Simulation summary

vdW-DF2 run on HgPbS₂ (P4/mmm, #123) (remark: without LO-TO splitting) finished: maximum zone-center phonon frequency (no LO-TO splitting) = 157 cm^-1
DFT-PBEsol run on Ge (Cmcm, #63) (remark: without LO-TO splitting) finished: maximum zone-center phonon frequency (no LO-TO splitting) = 303 cm^-1 [measured: Ge (diamond cubic, Fd-3m): highest zone-centre phonon = 300.5 cm⁻¹ (300 K, micro-Raman spectroscopy)]
PBE+D3 run on GaSb (remark: without LO-TO splitting) finished: maximum zone-center phonon frequency (no LO-TO splitting) = 217 cm^-1 [measured: highest zone-centre phonon = 226 cm⁻¹ (by Raman scattering, on a bulk sample)]
DFT-PBE run on RuAs₄ (P2₁/c, #14) (remark: without LO-TO splitting) finished: maximum zone-center phonon frequency (no LO-TO splitting) = 275 cm^-1
revPBE run on Ta₂O₅ (Cmmm, #65), (001) in-plane biaxial strain of +2.25% (remark: without LO-TO splitting) finished: maximum zone-center phonon frequency (no LO-TO splitting) = 725 cm^-1
MACE-MPA-0 (machine-learned potential) run on CdPb₃TeSe₃ (Cm, #8) (remark: doubtful; without LO-TO splitting) finished: maximum zone-center phonon frequency (no LO-TO splitting) = 145 cm^-1
SevenNet-l3i5 (machine-learned potential) run on LiRuPb2 (Fm-3m) (remark: without LO-TO splitting) finished: maximum zone-center phonon frequency (no LO-TO splitting) = 231 cm^-1
MACE-MPA-0 (machine-learned potential) run on WMoN₂ (P6₃/mmc, #194) (remark: without LO-TO splitting) finished: maximum zone-center phonon frequency (no LO-TO splitting) = 604 cm^-1
DFT-PBEsol run on Al₂AsSb (P4̄m2, #115), constrained to the Ga₂AsSb lattice (remark: without LO-TO splitting) finished: maximum zone-center phonon frequency (no LO-TO splitting) = 358 cm^-1
vdW-DF-cx run on Al2NP (P-6m2) (remark: without LO-TO splitting) finished: maximum zone-center phonon frequency (no LO-TO splitting) = 738 cm^-1
DFT-PBEsol run on wurtzite BAs (P63mc) (remark: without LO-TO splitting) finished: maximum zone-center phonon frequency (no LO-TO splitting) = 702 cm^-1 [measured: BAs (zinc blende, F-43m): highest zone-centre phonon = 698 cm⁻¹ (single crystal, 294 K, Raman spectroscopy)]
DFT (r2SCAN) run on w-BN (P63mc) (remark: without LO-TO splitting) finished: maximum zone-center phonon frequency (no LO-TO splitting) = 1145 cm^-1 [measured: BN (hexagonal, AA' stacking, P63/mmc): highest zone-centre phonon = 1366 cm⁻¹ (Raman spectroscopy)]
DFT-PBEsol run on NaAgBr₂ (P4/mmm, #123), constrained to the NaAgCl₂ lattice (remark: without LO-TO splitting) finished: maximum zone-center phonon frequency (no LO-TO splitting) = 241 cm^-1
DFT-PBE run on InGa3Sb4 (R3m) (remark: without LO-TO splitting) finished: maximum zone-center phonon frequency (no LO-TO splitting) = 203 cm^-1
PET-OMat-S+D3(BJ) (machine-learned potential) run on InGa₃TeSe₃ (P3m1, #156), uniaxially strained by +3% along [112̄0] (remark: without LO-TO splitting) finished: maximum zone-center phonon frequency (no LO-TO splitting) = 282 cm^-1
MACE-MPA-0 (machine-learned potential) run on HgCaOSe (P3m1, #156) (remark: without LO-TO splitting) finished: maximum zone-center phonon frequency (no LO-TO splitting) = 370 cm^-1
DFT-PBE run on InAl₂PAs₂ (Imm2, #44) (remark: without LO-TO splitting) finished: maximum zone-center phonon frequency (no LO-TO splitting) = 413 cm^-1
PET-OMat-S (machine-learned potential) run on Co₂InSb (P2₁, #4) (remark: without LO-TO splitting) finished: maximum zone-center phonon frequency (no LO-TO splitting) = 235 cm^-1
MEAM (force field) run on Mn3CoNi8 (P4/mmm) (remark: without LO-TO splitting) finished: maximum zone-center phonon frequency (no LO-TO splitting) = 316 cm^-1
SevenNet-l3i5 (machine-learned potential) run on TaNiAl2 (I4/mmm) (remark: without LO-TO splitting) finished: maximum zone-center phonon frequency (no LO-TO splitting) = 360 cm^-1
DFT-PBE run on MoSe₂, atomically thin sheet, -0.5% in-plane biaxial strain (remark: without LO-TO splitting) finished: maximum zone-center phonon frequency (no LO-TO splitting) = 345 cm^-1
DFT-PBE run on LaNi2Si2 (I4/mmm) (remark: without LO-TO splitting) finished: maximum zone-center phonon frequency (no LO-TO splitting) = 324 cm^-1
SevenNet-l3i5 (machine-learned potential) run on CoPt₂Ni (Pmmm, #47) (remark: without LO-TO splitting) finished: maximum zone-center phonon frequency (no LO-TO splitting) = 251 cm^-1
PET-OMat-S (machine-learned potential) run on HfVO4 (I-4m2) (remark: without LO-TO splitting) finished: maximum zone-center phonon frequency (no LO-TO splitting) = 654 cm^-1